First-principles data

Q: What does vdW-DF-cx give for SbSBr (antimony sulfide bromide) (space group Pnma, #62)?
A: The atomic volume is 26.0 Å³/atom.
As measured, it has a volume of 26.18 Å³/atom (diffraction).

Task: estimate the revTPSS result for tetragonal dimanganese boride (space group I4/mcm, #140).
Answer: spin moment at the Mn site 1.55 Bohr magnetons and spin moment at the B site 0.00 Bohr magnetons